MS0 run on MgZrPt in P-62m finished: computed band gap Eg = 0.00 eV
PBE0 run on AgMnO2 in P-1 finished: computed band gap Eg = 3.07 eV [measured: AgMnO2 (C2/m): band gap = 1.43 eV (powder, indirect optical transition)]
PBEsol+DMFT run on TiMnO4 in P21/c finished: computed band gap Eg = 1.74 eV
hybrid DFT (HSE06) run on WAlO4 in C2/m, under biaxial strain of -1.2% in the (001) plane finished: computed band gap Eg = 2.36 eV
SCC-DFTB+LJ (tight binding) run on C22H18O2 in P-1, at 3 GPa finished: computed band gap Eg = 2.43 eV
MS-B86bl run on CoPd4Ga5 in P4/mmm, keeping the CoPd4Al5 lattice finished: computed band gap Eg = 0.00 eV
MS-B86bl run on Ca5PdAg4 in P4/mmm, [100] axis strained uniaxially by +1% finished: computed band gap Eg = 0.00 eV
PBEsol+SOC run on VAu4 in C2/m, +3.6% shear strain between [010] and [100] finished: computed band gap Eg = 0.00 eV
DFT (PBEsol) run on TlGeTe3 in P21/m finished: computed band gap Eg = 0.00 eV
HSE06+D3(BJ) run on Ge3S4Te2 in P3m1 finished: computed band gap Eg = 0.00 eV
hybrid DFT (HSE06) run on GaB2As2Sb in Imm2, under biaxial strain of +0.5% in the (100) plane finished: computed band gap Eg = 0.00 eV
HISS run on TaPd2Au in I4/mmm, keeping the TaPd2Cu lattice finished: computed band gap Eg = 0.00 eV